First-principles data

formula  space group  system  expt.  method  result
spinel Ga2MgO4  Fd-3m  -  a = 8.28 Å (spinel, polycrystal), density 5.298 g/cm³ (spinel, X-ray density)  DFT (PBEsol)  a-axis length 8.365 Å; crystallographic density Dx 5.169 g/cm³; nearest-neighbor distance averaged over all atoms 1.981 Å; shortest O–neighbor distance in the first coordination shell 1.972 Å; maximum distance from O to its first-shell neighbors 2.002 Å
titanium bromide (TiBr3)  -  2D form  -  DFT (PBEsol)  a-axis length 6.264 Å; nearest-neighbor distance averaged over all atoms 2.554 Å; distance between the outermost atomic planes 2.997 Å; shortest Br–neighbor distance in the first coordination shell 2.554 Å; maximum distance from Br to its first-shell neighbors 2.554 Å
GaIn4P3Sb2  R3m  -  -  DFT (PBEsol)  a-axis length 4.271 Å; c 52.88 Å; crystallographic density Dx 5.162 g/cm³; nearest-neighbor distance averaged over all atoms 2.576 Å; shortest In–neighbor distance in the first coordination shell 2.533 Å; maximum distance from In to its first-shell neighbors 2.811 Å
Co2Al2O5  P63/mmc  -  -  PBE+U  a-axis length 3.125 Å; c 22.41 Å
WIn8SSe6  P3m1  at 1.5 GPa  -  r²SCAN+rVV10  a-axis length 3.927 Å; c 32.18 Å; crystallographic density Dx 6.214 g/cm³; nearest-neighbor distance averaged over all atoms 2.604 Å; shortest Se–neighbor distance in the first coordination shell 2.450 Å; maximum distance from Se to its first-shell neighbors 2.623 Å
Ta-W-Co compound TaWCo6  P-6m2  -2% uniaxial strain along [0001]  -  DFT (PBEsol)  a-axis length 5.095 Å; c 3.985 Å; crystallographic density Dx 13.32 g/cm³; nearest-neighbor distance averaged over all atoms 2.445 Å; shortest W–neighbor distance in the first coordination shell 2.507 Å; maximum distance from W to its first-shell neighbors 2.549 Å
Zr2CN  P4/mmm  at 8 GPa  -  DFT (PBEsol)  a-axis length 3.231 Å; c 4.566 Å; crystallographic density Dx 7.263 g/cm³; nearest-neighbor distance averaged over all atoms 2.283 Å; ⟨dNN⟩ (Zr site, 6-fold coordination) 2.284 Å
simple cubic Sb  -  at 4 GPa  Sb (Pm-3m) at ambient pressure: a = 3.16 Å (diffraction); Sb (rhombohedral, R-3m) at ambient pressure: density 6.7 g/cm³ (293 K)  r2SCAN meta-GGA  a-axis length 3.027 Å; crystallographic density Dx 7.290 g/cm³; nearest-neighbor distance averaged over all atoms 3.027 Å; shortest Sb–neighbor distance in the first coordination shell 3.027 Å; maximum distance from Sb to its first-shell neighbors 3.027 Å; ΔV/V0 -5.730 %
Ta2Se8I  I422  -0.8% biaxial strain in the (001) plane  unstrained Ta2Se8I (high-temperature tetragonal chain structure, I422): a = 9.59 Å (diffraction)  DFT (PBE)  a-axis length 9.690 Å; c 12.98 Å; crystallographic density Dx 6.104 g/cm³; nearest-neighbor distance averaged over all atoms 2.542 Å; shortest I–neighbor distance in the first coordination shell 3.281 Å; maximum distance from I to its first-shell neighbors 3.281 Å
copper titanium sulfide (Cu4TiS4)  I-42m  -4.5% biaxial strain in the (001) plane  -  DFT (PBEsol)  a-axis length 5.116 Å; c 11.00 Å; crystallographic density Dx 4.962 g/cm³; nearest-neighbor distance averaged over all atoms 2.271 Å; shortest Ti–neighbor distance in the first coordination shell 2.283 Å; maximum distance from Ti to its first-shell neighbors 2.283 Å
Ru-Rh compound RuRh  C2  +1% biaxial strain in the (010) plane  -  r2SCAN meta-GGA  a-axis length 8.207 Å; lattice constant b 4.659 Å; c 5.121 Å; crystallographic density Dx 12.25 g/cm³; nearest-neighbor distance averaged over all atoms 2.669 Å; shortest Ru–neighbor distance in the first coordination shell 2.668 Å
ZrTe2  P-3m1  +0.75% biaxial strain in the (0001) plane  unstrained ZrTe2 (P-3m1): density 6.38 g/cm³; unstrained ZrTe2 (octahedral, P-3m1): a = 3.95, c = 6.63 Å (metal-rich sample)  PBE+D3(BJ)  a-axis length 3.905 Å; c 6.518 Å; crystallographic density Dx 6.684 g/cm³; nearest-neighbor distance averaged over all atoms 2.892 Å; shortest Zr–neighbor distance in the first coordination shell 2.892 Å; maximum distance from Zr to its first-shell neighbors 2.892 Å
strontium niobium titanium oxide (Sr3Nb2TiO9)  P-3m1  +0.75% uniaxial strain along [0001]  -  DFT (PBEsol)  a-axis length 5.612 Å; c 6.947 Å; crystallographic density Dx 5.614 g/cm³; nearest-neighbor distance averaged over all atoms 2.147 Å; shortest O–neighbor distance in the first coordination shell 1.974 Å; maximum distance from O to its first-shell neighbors 2.010 Å
cubic Cr2CuO4  -  +1.5% biaxial strain in the (111) plane  unstrained Cr2CuO4 (spinel, Fd-3m): a = 8.35 Å; unstrained Cr2CuO4 (phase not stated): density 5.4 g/cm³ (tetragonal crystals)  DFT (PBE)  a-axis length 8.417 Å; crystallographic density Dx 5.161 g/cm³; nearest-neighbor distance averaged over all atoms 1.992 Å; shortest Cu–neighbor distance in the first coordination shell 2.019 Å; maximum distance from Cu to its first-shell neighbors 2.034 Å; εzz (z normal to the (111) plane) -1.404 %
vacancy-ordered double perovskite SnRb2Cl6  -  -  a = 10.12 Å (K2PtCl6 type (J11))  r2SCAN meta-GGA  a-axis length 10.16 Å; crystallographic density Dx 3.185 g/cm³; nearest-neighbor distance averaged over all atoms 2.702 Å
hafnium titanium vanadium silicide (Hf2Ti2VSi3)  Pm  +1.5% biaxial strain in the (010) plane  -  DFT (PBE)  a-axis length 5.288 Å; lattice constant b 3.645 Å; c 6.965 Å; crystallographic density Dx 7.275 g/cm³; nearest-neighbor distance averaged over all atoms 2.553 Å; shortest Hf–neighbor distance in the first coordination shell 2.696 Å